Computed values

the gas-phase reaction TaCl(OiPr)4 → Ta(OiPr)4 + Cl was studied in a collision-limit estimate on ωB97M(2)//PBE0-D3(BJ) (remark: not checked against measurements), where its log10 of an upper bound on the high-pressure rate constant in s⁻¹ (200 °C) equals -34.3, its log10 of an upper bound on the high-pressure rate constant in s⁻¹ (300 °C) equals -25.3 and its log10 of an upper bound on the high-pressure rate constant in s⁻¹ (400 °C) equals -19.1. the fragmentation of surface-bound RhCl(CO)2 into surface-bound RhCl(CO) and CO on the (111) face of rhodium initially covered by 7.9 CO/nm² (supercell area of 1.01 nm²) was studied in harmonic transition-state theory on RPBE//rev-vdW-DF2 (remark: any barrier to entering the layer is left out; may be too fast, as any rise to the separated fragments isn't counted), where its log10 of the reaction probability per collision from the gas (300 °C, if the layer doesn't block it) equals -10.6. Within transition-state theory on optB88-vdW//r2SCAN+rVV10, HfI4 adsorbed on a full inhibitor layer of butylphosphonic acid (bound by BuPO3H2 + OH* → PC4H10O3* + H2O; 3.3 per nm²), less one molecule per cell, on amorphous HfO2 with 6.7 OH per 100 Å² of surface (1.19 nm² slab cell, gas phase at 10 Pa) (remark: not checked against measurements; one patch of a glass that a learned potential made; with estimated vibrations) is found to have a log10 of the equilibrium fractional coverage by the intact molecule, ignoring reactions (250 °C) of -0.1. Within r2SCAN+rVV10, the vanadium-on-hafnium defect in a suspended monolayer of 1T-HfSe2 (remark: depends on the cell's size; a lower bound, as the guest's own compounds aren't counted; not checked against measurements) is found to have a formation energy when neutral (Hf-rich, with V from bcc V) of 2.59 eV and a formation energy when neutral (Se-rich, with V from bcc V) of -1.82 eV. Within rev-vdW-DF2//r2SCAN+rVV10, the ligand transfer F* + SiHCl(CH3)2 → Cl* + SiHF(CH3)2, which hands Cl to a top Al atom (originally bonded to 4 F and 2 O) on amorphous AlOF (1.39 nm² cell) (remark: not checked against measurements; one site of one small amorphous model; the starting site has a lower form) is found to have an adsorption energy before reaction (negative if bound) of -0.70 eV, a reaction energy (from the separated reactants to the separated products) of -0.04 eV, a reaction energy (from the separated reactants to the adsorbed products, before desorption) of -1.04 eV and a desorption energy of the gaseous product of 1.00 eV. SiCl3N(CH3)2 on the Co/Si-terminated (100) surface of CoSi was studied in rev-vdW-DF2 (remark: an adsorbed state has a lower form, perhaps behind a barrier), where its zero-point energy change on adsorption equals 0.01 eV, its net Bader charge on the adsorbate equals 0.00 e, its work function change on adsorption (one adsorbate per 1.17 nm²) equals -0.59 eV and its highest harmonic wavenumber of the adsorbate equals 3039 cm-1. Within HSE06 on r2SCAN geometries, β-Ga2O3 (space group C2/m) doped with 1.6×10²¹ cm⁻³ Se (2.78% substitution on the O sublattice) (periodic array of neutral dopants, site beside 3 Ga (1 of them tetrahedral), at the undoped r2SCAN lattice, no spin-orbit coupling) (remark: not checked against measurements) is found to have a calculated mean energy of the lowest impurity band in the gap (above the valence band edge) of 0.57 eV, a calculated bottom of the lowest impurity band in the gap (above the valence band edge) of 0.50 eV, a calculated top of the lowest impurity band in the gap (above the valence band edge) of 0.85 eV, a filling of the lowest impurity band in the gap of 100 %, a share on Se of the lowest impurity band in the gap of 31 % and a share on Se's neighbors of the lowest impurity band in the gap of 12 %. Ni2NbAl (Fm-3m) was studied in DFT (r2SCAN) (remark: the lattice has imaginary phonons at 295 K in one or more functionals), where its lattice constant a equals 5.948 Å. Measurements on it find a = 5.969 Å (experimental value quoted from Waki et al.).